Calculations on SrPd2Al [P63/mmc] with SevenNet-l3i5 (machine-learned potential) yield a volume per atom of 22.2 Å^3/atom. Calculations on ZnAg6Al [P-6m2] with GGA-PBEsol yield a volume per atom of 16.1 Å^3/atom. With LAK, we obtain for cubic BaFeO₃ [Pm3̄m, cubic] ((111) in-plane biaxial strain of -1.2%) a volume per atom of 12.4 Å^3/atom. Measurements on unstrained BaFeO3 (R3m) find a volume of 13.08 Å³/atom (293 K, diffraction). With r2SCAN+rVV10, we obtain for orthorhombic Ni₃Pd₃In₂Sn₄ [Imm2, orthorhombic] a volume per atom of 18.6 Å^3/atom. With SevenNet-l3i5 (machine-learned potential), we obtain for rhombohedral KMgZnBO₃Br₂ [R3, rhombohedral] a volume per atom of 23.8 Å^3/atom. Calculations on MoSi2-type Ti₂Pd ((100) in-plane biaxial strain of -4.5%) with r²SCAN yield a volume per atom of 15.3 Å^3/atom. As measured, unstrained Ti2Pd (I4/mmm) has a volume of 16.00 Å³/atom (diffraction). With HSE, we obtain for K2PbTiTe4 [P2/m] a volume per atom of 34.3 Å^3/atom. With r2SCAN+SOC, we obtain for tetragonal Hf₂Ta₂C₃ [I4/mmm, tetragonal] a volume per atom of 13.2 Å^3/atom. Calculations on δ-AuSn [P63/mmc] (+1% uniaxial strain along [11-20]) with HSE12s (remark: doubtful: differences from other cells or methods may come from unequal k-meshes, smearings or other settings) yield a volume per atom of 23.1 Å^3/atom. When unstrained AuSn (P63/mmc) is measured, the volume is 22.35 Å³/atom (diffraction). Calculations on Be3CdSe2Te2 [Fmm2] with r²SCAN yield a volume per atom of 22.5 Å^3/atom. With r²SCAN, we obtain for Ba2CrSbO6 [Fm-3m] (+0.75% biaxial strain in the (111) plane) a volume per atom of 13.2 Å^3/atom. Calculations on orthorhombic LaAg₂Pt₃ [Cmmm, orthorhombic] with r²SCAN yield a volume per atom of 19.6 Å^3/atom. Calculations on Ca6PtO8 [Fm-3m] with PET-OMat-S (machine-learned potential) yield a volume per atom of 14.4 Å^3/atom. With BEEF-vdW, we obtain for tetragonal Pb₄CdTeSe₄ [I4/m, tetragonal] a volume per atom of 30.8 Å^3/atom. Calculations on orthorhombic ordered Mo₀.₅W₀.₅Ge₂ [Cmmm, orthorhombic] (external pressure of 6 GPa) with PET-OMat-S (machine-learned potential) yield a volume per atom of 14.9 Å^3/atom. Calculations on tetragonal AgCu₅ [P4/mmm, tetragonal] (external pressure of 10 GPa) with HISS yield a volume per atom of 12.1 Å^3/atom. Calculations on hexagonal titanium diarsenide [P6₄22, hexagonal] with GGA-PBEsol yield a volume per atom of 16.0 Å^3/atom. Calculations on hexagonal LuCuGa [P6₃/mmc, hexagonal] with r²SCAN yield a volume per atom of 17.9 Å^3/atom. Calculations on LiNbO3-type zinc metastannate [R3c, rhombohedral] with SCAN+rVV10 yield a volume per atom of 11.2 Å^3/atom. With GGA-PBEsol, we obtain for hexagonal TiPdAl [P6₃/mmc, hexagonal] ((0001) in-plane biaxial strain of +1%) a volume per atom of 15.1 Å^3/atom. With HSE, we obtain for TiAgAu [I4mm] a volume per atom of 17.1 Å^3/atom. With GGA-PBEsol, we obtain for cubic V₂MoRh [Fm3̄m, cubic] a volume per atom of 13.6 Å^3/atom. Calculations on cubic AgTeF₆ [Fm3̄m, cubic] ((111) in-plane biaxial strain of +0.8%) with PET-MAD-S 1.6 (machine-learned potential) yield a volume per atom of 20.1 Å^3/atom. With GGA-PBEsol, we obtain for trigonal CsAgPbF₆ [P312, trigonal] a volume per atom of 22.3 Å^3/atom. Calculations on rhombohedral Co₃Al₂ [R3̄m, rhombohedral] with GGA-PBEsol yield a volume per atom of 12.4 Å^3/atom. Calculations on hexagonal LaFBr₂ [P6₃/mmc, hexagonal] (under uniaxial strain of -1.5% in the [112̄0] direction) with r2SCAN+rVV10 yield a volume per atom of 26.6 Å^3/atom. With GGA-PBEsol, we obtain for tetragonal ScTiV₂P₂ [I4mm, tetragonal] a volume per atom of 14.1 Å^3/atom. With r²SCAN, we obtain for tetragonal rhodium monoboride [I4₁md, tetragonal] a volume per atom of 10.2 Å^3/atom. Calculations on indium phosphide with PET-OMAD-S (machine-learned potential) yield a volume per atom of 25.4 Å^3/atom. In experiments on it, the volume is 25.41 Å³/atom (diffraction). With r²SCAN, we obtain for monoclinic LiCuIn₂Te₃Se [Cm, monoclinic] a volume per atom of 29.9 Å^3/atom. Calculations on rhombohedral Cd₈S₆SeTe [R3m, rhombohedral] (under uniaxial strain of -2% in the [0001] direction) with GGA-PBEsol yield a volume per atom of 26.0 Å^3/atom. Calculations on orthorhombic BaSbP [Cmmm, orthorhombic] (external pressure of 4.5 GPa) with r²SCAN yield a volume per atom of 28.1 Å^3/atom.